We ran MACE-MPA-0 (machine-learned potential) on Cu2InAlO4 (P-6m2) (at 6 GPa) and found that its average volume per atom is 11.7 A^3/atom.

We ran MACE-MPA-0 (machine-learned potential) on ordered SrHf0.5Ti0.5O3 (I4/m) (+2% [110] uniaxial strain) and found that its average volume per atom is 13.2 A^3/atom.

We ran PET-OMAD-S+D3(BJ) (machine-learned potential) on Ba2TiSnO6 (P4/mmm) and found that its average volume per atom is 13.0 A^3/atom.

When TiMoS4 (P-6m2) is calculated with DFT-LDA, the average volume per atom is 17.2 A^3/atom.

When hexagonal lanthanum chloride (P6_3/m) is calculated with GGA-PBE, the average volume per atom is 27.3 A^3/atom.

We ran rigid-ion Morse (force field) on ordered Ge0.25Si0.75O2 (C2) and found that its average volume per atom is 14.5 A^3/atom.

When ordered Ga0.75Al0.25Sb (P3m1) is calculated with GGA-PBE, the average volume per atom is 30.1 A^3/atom.

We ran GGA-PBEsol on Zr2InC MAX phase (P6_3/mmc) (-1% [0001] uniaxial strain) and found that its average volume per atom is 17.8 A^3/atom.

We ran PBE+D3 on K5PH2 (P4/mmm) and found that its average volume per atom is 32.7 A^3/atom.

When WVS4 (P-6m2) is calculated with PBE+D3(BJ), the average volume per atom is 16.9 A^3/atom.

When hexagonal close-packed aluminum is calculated with SevenNet-0 (machine-learned potential), the average volume per atom is 16.5 A^3/atom. As measured, Al (Fm-3m) has a volume of 16.41 Å³/atom (diffraction).

When ordered Ge0.5Sn2.5N4 (F-43m) (+1.5% [001] uniaxial strain) is calculated with PET-OMat-S (machine-learned potential), the average volume per atom is 13.1 A^3/atom.

We ran PET-MAD-S 1.6 (machine-learned potential) on brookite titanium dioxide (Pbca) ((010) biaxial strain, ε = +1.6%) and found that its average volume per atom is 10.9 A^3/atom. Experimentally, unstrained TiO2 (Pbca) has a volume of 10.72 Å³/atom (diffraction).

When ordered In0.25Ga0.25Al0.5P (Amm2) is calculated with TPSS, the average volume per atom is 22.0 A^3/atom.

We ran GGA-PBEsol on ZrPdGe2 (Pmc2_1) and found that its average volume per atom is 17.3 A^3/atom.

When TlAlBi2 (P4/mmm) is calculated with PET-OMAD-S (machine-learned potential), the average volume per atom is 27.4 A^3/atom.